Crystal	Space group	Theory	Remark	Result	experiment
tetragonal CrCu2O5	I4_1/a	r2SCAN	-	maximum local moment m_max 0.58 μB; magnetic polarization J 0.00 T; min(E_non-FM) − EFM -17.8 meV per magnetic atom	-
W2HI5	Amm2	r²SCAN+U+rVV10	-	maximum local moment m_max 1.10 μB; magnetic polarization J 0.00 T; min(E_non-FM) − EFM -446.5 meV per magnetic atom	-
tetragonal F2HfMnO2	I4_1md	r²SCAN+U	-	maximum local moment m_max 4.26 μB; magnetic polarization J 0.00 T; min(E_non-FM) − EFM -2 meV per magnetic atom	-
monoclinic MoO7P2	C2	r²SCAN+U	-	maximum local moment m_max 1.13 μB; magnetic polarization J 0.00 T; min(E_non-FM) − EFM -3 meV per magnetic atom	-
orthorhombic H2MgMnO4	Fdd2	PBE+U	-	maximum local moment m_max 2.88 μB; magnetic polarization J 0.54 T; min(E_non-FM) − EFM 9 meV per magnetic atom	-
rhombohedral F6Mn3Zr	R-3m	r²SCAN+U	-	maximum local moment m_max 4.83 μB; magnetic polarization J 0.00 T; min(E_non-FM) − EFM -139 meV per magnetic atom	-
rhombohedral Co2Cr3MoS8	R-3m	r2SCAN	-	maximum local moment m_max 2.74 μB; magnetic polarization J 0.28 T	-
orthorhombic EuH8Tc	Amm2	r2SCAN	-	maximum local moment m_max 6.62 μB; magnetic polarization J 0.10 T; Fermi-level spin polarization magnitude 6 %; min(E_non-FM) − EFM -26 meV per magnetic atom	-
TcMnP	Pnma	r2SCAN	-	maximum local moment m_max 3.75 μB; magnetic polarization J 0.00 T; Fermi-level spin polarization magnitude 0.0 %; min(E_non-FM) − EFM -104.1 meV per magnetic atom	-
CuCdO2	C2	r2SCAN	-	maximum local moment m_max 0.53 μB; magnetic polarization J 0.00 T; min(E_non-FM) − EFM -98.5 meV per magnetic atom	-
monoclinic CoI4Tl2	P2_1	r²SCAN+U	-	maximum local moment m_max 2.59 μB; magnetic polarization J 0.00 T; min(E_non-FM) − EFM -1 meV per magnetic atom	-
CrNi4Cu2Si	I4/mmm	PBE	-	maximum local moment m_max 2.64 μB; magnetic polarization J 0.46 T; Fermi-level spin polarization magnitude 64 %; min(E_non-FM) − EFM 78 meV per magnetic atom	-
CuFe2TiS4	P-42c	r2SCAN	-	maximum local moment m_max 3.00 μB; magnetic polarization J 0.00 T; Fermi-level spin polarization magnitude 21 %; min(E_non-FM) − EFM -33 meV per magnetic atom	-
CuZnO2	Pmma	r2SCAN	-	maximum local moment m_max 0.56 μB; magnetic polarization J 0.00 T; min(E_non-FM) − EFM -122 meV per magnetic atom	-
rhombohedral Co2NaO6Ru	R-3	r²SCAN+rVV10	-	maximum local moment m_max 1.52 μB; magnetic polarization J 0.00 T; min(E_non-FM) − EFM -1 meV per magnetic atom	-
U2GeO2	P-3m1	r2SCAN	-	maximum local moment m_max 1.90 μB; magnetic polarization J 0.00 T; Fermi-level spin polarization magnitude 0.0 %; min(E_non-FM) − EFM -6 meV per magnetic atom	-
monoclinic Cu2Ni3O5	C2/m	r2SCAN	-	maximum local moment m_max 1.54 μB; magnetic polarization J 0.00 T; min(E_non-FM) − EFM -29 meV per magnetic atom	-
tetragonal O4TiW	I4_1md	r²SCAN+U	-	maximum local moment m_max 0.92 μB; magnetic polarization J 0.35 T; min(E_non-FM) − EFM 8 meV per magnetic atom	-
orthorhombic iron diantimonide	Pnnm	PBE	-	maximum local moment m_max 0.79 μB; magnetic polarization J 0.00 T; Fermi-level spin polarization magnitude 0.0 %; min(E_non-FM) − EFM -9 meV per magnetic atom	-
cubic BaIrMgO6Sr	F-43m	r2SCAN	-	maximum local moment m_max 1.10 μB; magnetic polarization J 0.00 T; min(E_non-FM) − EFM -78 meV per magnetic atom	-
tetragonal Ge2MnNdPd	I-4m2	r2SCAN	4f moments left out	maximum local moment m_max 3.83 μB; magnetic polarization J 0.00 T; Fermi-level spin polarization magnitude 0.0 %; min(E_non-FM) − EFM -4.5 meV per magnetic atom	-
monoclinic Cl2CrF4Ti	C2/c	r²SCAN+U	-	maximum local moment m_max 2.45 μB; magnetic polarization J 0.00 T; min(E_non-FM) − EFM -2 meV per magnetic atom	-
rhombohedral MnMoO6Sr2	R-3	r²SCAN+U	-	maximum local moment m_max 4.15 μB; magnetic polarization J 0.00 T; min(E_non-FM) − EFM -15 meV per magnetic atom	MnMoO6Sr2 (P21/c): ordered moment 4.17 μB (for Mn, 1.8 K, neutron powder diffraction)
triclinic Cs3NiO4	P1	r²SCAN+U	the magnetic order is undecided	maximum local moment m_max 0.75 μB; magnetic polarization J 0.06 T; min(E_non-FM) − EFM 1 meV per magnetic atom	-
perovskite potassium copper trifluoride	I4/mcm	r2SCAN	-	maximum local moment m_max 0.73 μB; magnetic polarization J 0.00 T; min(E_non-FM) − EFM -51.9 meV per magnetic atom	ordered moment 0.54 μB (tetragonal polytype, I4/mcm, for Cu)
monoclinic Co2O5V	C2/c	HSE06	-	maximum local moment m_max 3.00 μB; magnetic polarization J 0.00 T	-
orthorhombic CoFeLu	Cmcm	r2SCAN	-	maximum local moment m_max 2.69 μB; magnetic polarization J 0.86 T; Fermi-level spin polarization magnitude 30 %; min(E_non-FM) − EFM 128 meV per magnetic atom	-
orthorhombic chromium antimonate	Cmmm	r²SCAN+U	-	maximum local moment m_max 2.44 μB; magnetic polarization J 0.00 T; min(E_non-FM) − EFM -2 meV per magnetic atom	-
Y2Co17	R-3m	r2SCAN	-	maximum local moment m_max 1.96 μB; magnetic polarization J 1.40 T; Fermi-level spin polarization magnitude 65 %; min(E_non-FM) − EFM 100 meV per magnetic atom	saturation magnetisation 1.26 T (Th2Zn17 type)
AgMnF5	C2/c	r²SCAN+U	-	maximum local moment m_max 2.93 μB; magnetic polarization J 0.35 T; Fermi-level spin polarization magnitude 100 %; min(E_non-FM) − EFM 27 meV per magnetic atom	-
monoclinic FeLiSi	P2_1/m	r²SCAN+rVV10	-	maximum local moment m_max 2.24 μB; magnetic polarization J 0.00 T; Fermi-level spin polarization magnitude 0.0 %; min(E_non-FM) − EFM -52.6 meV per magnetic atom	-
monoclinic Ba8Fe3N8	C2/m	r2SCAN	-	maximum local moment m_max 2.59 μB; magnetic polarization J 0.00 T; Fermi-level spin polarization magnitude 0.0 %; min(E_non-FM) − EFM -18 meV per magnetic atom	-